We ran DFT-r2SCAN on a neutral Nb-on-Cu antisite in NbIrCu4 [F-43m] (24-atom cell, from the pure elements) and found that its formation enthalpy is 1.72 eV.
When a neutral hydrogen interstitial defect in LaPdGa [P6̄m2, #187] (calculated in a cell of 36 atoms) is calculated with HSE12s, the electronic density of states near the Fermi level (within about 0.4 eV) is 0.621 states/eV per atom.
We ran PBEsol+DMFT on scandium incorporated on the vanadium sublattice in WVS₄ [P3̄m1, #164] (1/6 substitution) and found that its largest long-lived d-shell local moment in the paramagnetic state is 0.493 Bohr magnetons and its largest instantaneous d-shell moment m_inst is 1.813 Bohr magnetons.
When the (11-20) surface of PdNi5 [P-6m2] (5.1 Å film) is calculated with HISS, the electronic density of states near the Fermi level (within about 0.2 eV) is 0.217 states/eV per atom, the spin polarisation of the electronic states near the Fermi level is 18.71 % and the largest local spin magnetic moment μ_spin is 1.025 Bohr magnetons.
We ran DFT-r2SCAN on a (100)-oriented CaPtGe surface [Imm2, #44] (film 10.8 angstroms in thickness) and found that its electronic density of states near the Fermi level (within about 0.2 eV) is 0.383 states/eV per atom.
We ran DFT (LDA) on TiTa₂Mo₆ [P3̄1m, #162] and found that its electronic density of states near the Fermi level (within about 0.4 eV) is 0.690 states/eV per atom.
We ran HSE03 on a (100)-oriented KCaAs surface [P4/nmm, #129] (film 10.1 angstroms in thickness) and found that its electron affinity is 2.11 eV.
When a (010)-oriented CdSiN₂ surface [Pna2₁, #33] (film 10.0 angstroms in thickness) is calculated with r2SCAN+SOC, the ionization energy is 5.71 eV.
When Ge substituting for As (next to 2 Al and 2 In) in In2AlAs3 [C2221] (1 in 12) is calculated with optB86b-vdW (remark: doubtful: it includes the strain energy of another functional's geometry), the substitutional energy is 1.35 eV.
We ran r2SCAN+rVV10 on MgTi [P4/nmm, #129] and found that its electronic density of states near the Fermi level (within about 0.4 eV) is 0.614 states/eV per atom.
We ran DFT-PBEsol on Sn₄Ge₄AsO₁₅ [Imm2, #44] and found that its a-axis length is 6.502 Å, its cell length b is 12.52 Å and its c lattice constant is 6.886 Å.
We ran DFT-HSE06 on a (100)-oriented Y₂MnAsO₈ surface [I4̄m2, #119] (film 10.6 angstroms in thickness) and found that its electron affinity is 4.71 eV.
We ran MACE-MPA-0 (machine-learned potential) on a neutral magnesium vacancy in Mg₂SiTe₄ [I4̄2m, #121] (supercell size: 56 atoms, reference: pure elements) and found that its formation enthalpy is 2.36 eV.
We ran DFT-r2SCAN on the (10-10) surface of Rb2LiCrI6 [P-3m1] (20.5 Å film) and found that its largest local spin magnetic moment μ_spin is 3.194 Bohr magnetons.
We ran DFT-HSE06 on Zn substituting for Mg in Ca3Mg2Ag [P4/mmm] (1 in 8) and found that its substitutional energy is -0.11 eV.
We ran DFT-PBEsol on a (101)-oriented AuAl surface [I4/mcm, #140] (film 10.5 angstroms in thickness) and found that its E_surf is 1.15 J/m2.
When a neutral oxygen vacancy (next to 2 Al and 2 Ni) in inverse spinel NiAl₂O₄ [Imma, #74] (calculated in a cell of 28 atoms) is calculated with DFT-r2SCAN, the total spin magnetic moment of the cell is 8 Bohr magnetons and the largest local spin magnetic moment μ_spin is 1.642 Bohr magnetons.
We ran rVV10 on phosphorus incorporated on the sulfur sublattice (site 2 of 3) in NbW₃S₃Se₅ [Pm, #6] (1/6 substitution) and found that its electronic density of states near the Fermi level (within about 0.4 eV) is 0.424 states/eV per atom.
We ran rev-vdW-DF2 on Pd2InGa [P63/mmc] and found that its electronic density of states near the Fermi level (within about 0.2 eV) is 0.273 states/eV per atom.
When a (010)-oriented La₂IrPd surface [Amm2, #38] (film 7.9 angstroms in thickness) is calculated with DFT-PBEsol, the E_vac − E_F is 2.80 eV.
When ErAuSn [P6₃mc, #186] is calculated with DFT-r2SCAN, the mean atomic volume is 23.3 Å³/atom. Measurements on ErAuSn (F-43m) find a volume of 24.02 Å³/atom (diffraction).
When Cr3MnO8 [Cm] is calculated with PET-OMat-S (machine-learned potential), the bulk modulus B_0 is 131 GPa.
We ran DFT (LDA) on a (100)-oriented Y₂RhNiAl surface [Imm2, #44] (film 6.2 angstroms in thickness) (remark: doubtful: it includes the strain energy of another functional's geometry) and found that its E_surf is 1.76 J/m2.
When a (101̄0)-oriented HfTiGe surface [P6̄2m, #189] (film 6.1 angstroms in thickness) is calculated with PBEsol+DMFT, the largest long-lived d-shell local moment in the paramagnetic state is 0.530 Bohr magnetons, the largest instantaneous d-shell moment m_inst is 1.713 Bohr magnetons and the mass enhancement m*/m is 1.283.